DFT results

triclinic manganese orthovanadate (Mn3V2O8) [P-1, #2] (lattice fixed to that of Zn3V2O8) was studied in PBE0, where its magnetic moment per atom equals 1.15 μB per atom.

cubic CrFe4Co [F-43m, #216] was studied in DFT-r2SCAN, where its magnetic moment per atom equals 2.55 μB per atom.

monoclinic Na2AuCoO4 [Cm, #8] (+0.75% equibiaxial strain in (100)) was studied in r2SCAN+rVV10, where its magnetic moment per atom equals 0.00 μB per atom.

monoclinic Pt3Ni2 [C2/m, #12] was studied in HISS, where its magnetic moment per atom equals 0.75 μB per atom.

CdCu2ZnO4 [P-42m] was studied in HSEsol, where its magnetic moment per atom equals 0.25 μB per atom.

Within DFT-HSE06, Re3FeB4 [Pm] is found to have a magnetic moment per atom of 0.42 μB per atom.

Within DFT-r2SCAN, tetragonal Fe2CoGe [P4/mmm, #123] (lattice fixed to that of Fe2SiGe) is found to have a magnetic moment per atom of 1.66 μB per atom. Experimentally, unstrained Fe2CoGe (F-43m) has a saturation moment per atom of 1.35 μB (polycrystal, 5 K, SQUID magnetometry at 5 T).

monoclinic FeCo4Pd [P2/m, #10] was studied in PBEsol+SOC, where its magnetic moment per atom equals 1.63 μB per atom.